First-principles data

orthorhombic LuGaO3(001) slab, 10.3 Å thin film by HSE12s+SOC => calculated band gap 4.53 eV
Mg6Bi2N in Fm-3m by r2SCAN meta-GGA => density of states within about 0.4 eV of the Fermi level 0.348 states/eV per atom
Zr3AlS in Cmcm, neutral S-on-Al antisite, 30-atom cell, from the pure elements by DFT (PBEsol) => defect formation energy -1.92 eV
tetragonal La2 Sb1(101) slab in #129, 16.4 Å thin film by HSE06 hybrid DFT => calculated band gap 0.00 eV; vs expt.: bulk La2 Sb1 (I4/mmm): band gap = 0 eV (a metal, no gap)
rhombohedral As4 Ga7 P3 in #160, neutral As vacancy (site 2 of 4), 42-atom supercell, referenced to the pure elements by r2SCAN+D4 (remark: doubtful: it includes the strain energy of another functional's geometry) => defect formation energy 3.82 eV
1:2 ordered perovskite Ba3CoTa2O9, neutral Ba vacancy (site 1 of 2), simulation box of 30 atoms by r2SCAN meta-GGA => density of states within about 0.4 eV of the Fermi level 0.016 states/eV per atom, net spin moment of the cell 8 μB, largest spin moment on one atom 2.910 μB
rhombohedral N1 Sn1 Y2 in #166 by mBEEF => density of states within about 0.2 eV of the Fermi level 0.266 states/eV per atom, mean Fermi velocity 6.003 10⁵ m/s
cubic Hf1 Po1 in #225 by GAM => density of states within about 0.2 eV of the Fermi level 1.060 states/eV per atom, mean Fermi velocity 5.159 10⁵ m/s
β-SeO2 in #26 by r2SCAN+rVV10 => lattice constant a 5.081 Å, lattice constant b 4.487 Å, lattice constant c 7.328 Å
trigonal C1 V2 in #164, In atom occupying a vanadium lattice site, 1/18 substitution by r2SCAN+SOC => density of states within about 0.4 eV of the Fermi level 0.534 states/eV per atom
orthorhombic O2 Sr1(100) slab in #71, 18.9 Å thin film by HISS => calculated smallest direct gap 4.126 eV
wolframite-type NiMoO4 in #13, Be atom occupying a Ni lattice site, 1/4 substitution by r2SCAN+rVV10 (remark: not the ground state) => substitution energy -2.76 eV
Ga1 Ni2 Zr1, (110)-cut slab, thickness: approx. 8 Å by DFT (PBEsol) => lattice constant a 4.266 Å, lattice constant b 6.033 Å, mean distance to the nearest neighbour 2.512 Å, height between the outermost atoms 6.778 Å
trigonal Cd1 Hg2 S4 Zn1 in #156 by DFT (PBEsol) => energy of formation -0.44 eV/atom
cubic Au1 Nb3 in #223, In atom occupying an Au lattice site, 1/8 substitution by HSE06 hybrid DFT => substitution energy 0.03 eV
hexagonal Pd1 Zn5 in #189, neutral Pd vacancy, Pd-rich limit, 36-atom supercell by mBEEF (remark: doubtful: it includes the strain energy of another functional's geometry) => defect formation energy 1.95 eV